compound, symmetry, case, measured, theory, volume [Å3/atom]
rock-salt magnesium sulfide, -, (111) plane strained biaxially by +2.25%, unstrained MgS (Fm-3m): volume 17.61 Å³/atom (diffraction), PBE+D3(BJ), 17.7
SnSi4Ge5, I-4, +1.6% [001] uniaxial strain, -, r²SCAN, 22.7
γ-vanadium dihydride, Fm-3m, -, volume 6.49 Å³/atom (diffraction), PET-OMat-S (machine-learned potential), 6.2
GaAl3N4, Cm, (001) plane strained biaxially by -0.75%, -, GGA-PBEsol, 10.6